First-principles data

InAl2PAs2 (I-4m2), at 1 GPa by DFT-PBEsol => hole eff. mass (directional harmonic avg.) 0.208 m_0
cubic perovskite lead metastannate by DFT-PBEsol => density ρ 9.142 g/cm3, average distance from each atom to its closest neighbor 2.209 Å, unit cell dimension a 4.080 Å, mean bond length between the Sn site and its 6 nearest neighbours 2.040 Å [measured: PbSnO3 (phase not stated): density 8.1 g/cm³]
TaWSi2C4 (P3m1), -1.6% biaxial strain in the (0001) plane by DFT-r2SCAN => ε$_{zz}$ (z normal to the (0001) plane) 0.920 %
GeSiN$_2$O (Cm, No. 8), uniaxially strained by +3% along [010] by DFT-PBE => longest Ge bond length in the first coordination shell 1.864 Å, mean strain normal to the load axis -0.709 %
Ba$_2$OsH$_6$ (Fm$\bar{3}$m, No. 225) by DFT-PBEsol => calculated E$_g$ 1.87 eV
Si$_3$N$_2$P$_2$ (P2$_1$/m, No. 11) by DFT-PBE => calculated E$_g$ 0.00 eV
ordered Mg$_{0.5}$Zn$_{0.5}$O (P4/mmm, No. 123), uniaxially strained by +1% along [100] by PET-OMAD-S (machine-learned potential) (remark: without LO-TO splitting) => maximum zone-center phonon frequency (no LO-TO splitting) 510 cm^-1
AgNaSe (Pnma) by PET-OMat-S (machine-learned potential) => isotropic shear modulus μ (Hill approximation) 16.53 GPa, modulus of elasticity (Hill average) 43.58 GPa, VRH Poisson's ratio 0.318, longitudinal wave speed c$_L$ in a polycrystal 3.423 km s⁻¹, transverse acoustic velocity v$_T$ in polycrystalline form 1.769 km s⁻¹, Θ$_D$ (elastic) 210.5 K
W3MoS5Se3 (Pm), at 4 GPa by PBE0@PBE => calculated E$_g$ 1.79 eV
paramelaconite (Cu$_4$O$_3$), (001) biaxial strain, ε = -1.5% by PET-OMat-S (machine-learned potential) => volume per atom 12.0 Å³ per atom [measured: unstrained Cu4O3 (I41/amd): volume 12.09 Å³/atom (diffraction)]
cuprite-type silver(I) oxide by DFT-r2SCAN => minimum optical phonon frequency ω$_{min}$ at the Γ point (imaginary modes negative) 45.00 cm^-1
germanium carbide (P3m1, No. 156), (0001) biaxial strain, ε = -1.5% by DFT-r2SCAN => ε$_{zz}$ (z normal to the (0001) plane) 0.330 %
In$_4$SbBi$_3$ (P4mm, No. 99) by DFT-PBE => density ρ 8.183 g/cm3, average distance from each atom to its closest neighbor 3.135 Å
simple cubic Bi (Pm-3m) by WC+SOC => electronic DOS in a window of about ±0.2 eV centered on the Fermi energy 0.607 states/eV per atom, average v$_F$ 11.92 10⁵ m/s
KAl$_4$O$_6$I (P6/mmm, No. 191) by DFT-PBEsol => formation energy from the elements -2.24 eV per atom
FeCoPtNi$_5$ (P4/mmm, No. 123), uniaxially strained by -1.2% along [110] by PET-OMat-S (machine-learned potential) => volume per atom 11.5 Å³ per atom